Compound & Symmetry & System & Theory & Mean atomic volume [Å³/atom] & measured \\
\hline
cubic Fe7Ru & Im-3m & - & DFT-PBEsol & 11.5 & - \\
corderoite (Cl2Hg3S2) & I2_13 & at a pressure of 2 GPa & PBE+D3(BJ) & 23.5 & Cl2Hg3S2 (I213) at ambient pressure: volume = 25.60 Å³/atom (diffraction) \\
CsCl-type LiAg & Pm-3m & - & PBE+D3(BJ) & 14.7 & volume = 15.90 Å³/atom (diffraction) \\
AlBN2 & R3m & - & r2SCAN+rVV10 & 8.2 & - \\